When Ag8 Ca3 In1 in No. 160 is calculated with DFT (r2SCAN), the reflectance (450 nm) is 60 %, the reflectance (550 nm) is 70 %, the reflectance (633 nm) is 75 % and the reflectance (650 nm) is 76 %. When K3Na3PuI8 in R-3m is calculated with r²SCAN+U, the sizes of spin moments (with spin-orbit coupling, Pu) is 5.54 μB and the net spin moment (with spin-orbit coupling) is 5.87 μB per formula unit. When Mn5 Ta1 Ti4 in No. 123 is calculated with DFT (r2SCAN), the states at the Fermi level is 0.71 per eV per atom. When Mo2 Ni1 Re2 S8 in No. 44 is calculated with hybrid DFT (HSE06), the calculated least direct gap is 1.65 eV and the calculated band gap with spin-orbit coupling is 1.57 eV. When In(IO3)2(OH)·H2O in P-1 is calculated with r²SCAN+rVV10, the mean Bader basin volume (In) is 11.5 Å³, the mean Bader basin volume (H) is 1.9 Å³, the mean Bader basin volume (I) is 16.3 Å³ and the mean Bader basin volume (O) is 15.6 Å³. We ran r²SCAN+rVV10 on Ce1 Pu2 Rb2 S6 in No. 12 and found that its field gradient Vzz (Rb) is -5.02 ×10²¹ V/m², its field gradient's asymmetry (Rb) is 0.00, its quadrupole coupling size (Rb) is 16.2 MHz and its highest NQR line (Rb) is 8.11 MHz. When In1 N2 Ti4 Zn1 in No. 187 is calculated with DFT (r2SCAN), the electrons per atom (filled shells, In 5p) is 2.3, the band centre from the Fermi level (filled shells, In 5p) is -3.36 eV, the electrons per atom (filled shells, N 2p) is 4.1 and the band centre from the Fermi level (filled shells, N 2p) is -5.63 eV. When Ca1 Sn1 Te2 in No. 123 is calculated with r²SCAN+rVV10, the hole mass (in the ab plane) is 0.053 m_e and the hole mass (along c) is 0.071 m_e. When Cs4 Dy3 Ho1 Se8 in No. 166 is calculated with r²SCAN+rVV10, the energy above hull is 3 meV/atom and the density is 5.95 g/cm³. When Au2 Mg1 Sr1 in No. 62 is calculated with DFT (r2SCAN), the width of hyperbolic range is 0.00 eV and the mean interband ε2 from 800 to 2500 nm is 42. When Ag4 Ga1 Mg5 in No. 123 is calculated with DFT (r2SCAN), the shear modulus is 25.5 GPa, the Young's modulus is 68.0 GPa, the Poisson ratio is 0.33, the density is 5.70 g/cm³, the hydrostatic bulk modulus is 66.9 GPa and the universal anisotropy index is 5.5. We ran DFT (r2SCAN) on Hf1 In2 in No. 62 and found that its mean Bader charge (Hf) is 1.01 e and its mean Bader charge (In) is -0.50 e. We ran r²SCAN+rVV10 on Na4BaBi2 in R-3m and found that its hole mass (in the ab plane) is 1.2 m_e and its hole mass (along c) is 0.33 m_e. When Ba1 Fe2 O8 P2 in No. 1 is calculated with hybrid DFT (HSE06), the calculated least direct gap is 3.65 eV. In experiments on Ba1 Fe2 O8 P2 (R-3), the optical gap is 1.5 eV (optical spectroscopy). When Pt1 S5 Ta1 in No. 63 is calculated with hybrid DFT (HSE06), the calculated band gap is 0.00 eV. We ran r²SCAN+rVV10 shifted to the HSE06 gap on Cl9 Cs3 Mg1 Sn2 in No. 164 and found that its refractive index at 589 nm (across c) is 2.03 and its refractive index at 589 nm (along c) is 2.04. We ran hybrid DFT (HSE06) on Al1 As3 Cs6 in No. 11 and found that its calculated band gap is 1.38 eV. When Cr1 In2 S4 in No. 74 is calculated with DFT (r2SCAN), the bulk modulus is 74 GPa. When As2 Au4 Ba1 in No. 12 is calculated with r²SCAN+rVV10, the unscreened plasma energy of free electrons is 2.61 eV, the least unscreened plasma energy over polarisations is 1.41 eV, the lowest plasmon is 11.56 eV, the sunlight absorbed by an opaque piece is 51 %, the daylight through a 10 nm film is 27 % and the width of hyperbolic range is 0.00 eV. We ran DFT (r2SCAN) on Hf6 Sb2 W1 in No. 189 and found that its mean Bader basin volume (Hf) is 17.5 Å³, its mean Bader basin volume (W) is 27.9 Å³ and its mean Bader basin volume (Sb) is 30.1 Å³. We ran r²SCAN shifted to the HSE06 gap on Ir1 O6 Sr3 in No. 14 and found that its refractive index at 589 nm (at 24° from a) is 2.48, its refractive index at 589 nm (along b) is 2.54 and its refractive index at 589 nm (at 11° from c) is 2.69. We ran r²SCAN+rVV10 on C₁₈H₂₄Cl₂N₄O₂ in No. 2 and found that its nearest neighbours (H–O) is 0.98 Å, its nearest neighbours (H–N) is 1.03 Å, its nearest neighbours (C–H) is 1.08 Å, its nearest neighbours (C–N) is 1.33 Å and its nearest neighbours (H–Cl) is 2.13 Å. We ran r²SCAN+U+rVV10 on TlCaVBr6 in C2/c and found that its electron effective mass is 3.30 electron masses. When C1 Rh1 V2 in No. 166 is calculated with DFT (r2SCAN), the formation energy is -0.54 eV per atom. When Ce1 O9 Rb3 U2 in No. 156 is calculated with hybrid DFT (HSE06), the calculated least direct gap is 2.89 eV. When europium stannate in No. 227 is calculated with DFT (r2SCAN), the elastic constant (C11) is 301 GPa, the elastic constant (C12) is 111 GPa and the elastic constant (C44) is 93.0 GPa. When Ag2 B3 Ir4 in No. 38 is calculated with DFT (r2SCAN), the wavelength (dip in reflectance) is 550 nm and the reflectance (dip in reflectance) is 43 %. When Ba3Pt2In3 in Cmcm is calculated with DFT (r2SCAN), the permittivity at 633 nm (ε1) is -3.8 and the permittivity at 633 nm (ε2) is 11. We ran DFT (r2SCAN) on Co4 Cr1 Zr1 in No. 216 and found that its reflectance (450 nm) is 56 %, its reflectance (550 nm) is 61 %, its reflectance (633 nm) is 59 % and its reflectance (650 nm) is 59 %. When ZnIn2VO6 in P1 is calculated with r²SCAN+U, the mean Bader basin volume (Zn) is 9.7 Å³, the mean Bader basin volume (In) is 11.8 Å³, the mean Bader basin volume (V) is 7.1 Å³ and the mean Bader basin volume (O) is 12.4 Å³. When Ca2 O6 Ru1 Sc1 in No. 14 is calculated with DFT (r2SCAN), the elastic constant (C46) is 1.2 GPa. When C6 Gd1 N9 in No. 63 is calculated with hybrid DFT (HSE06), the calculated band gap is 4.74 eV.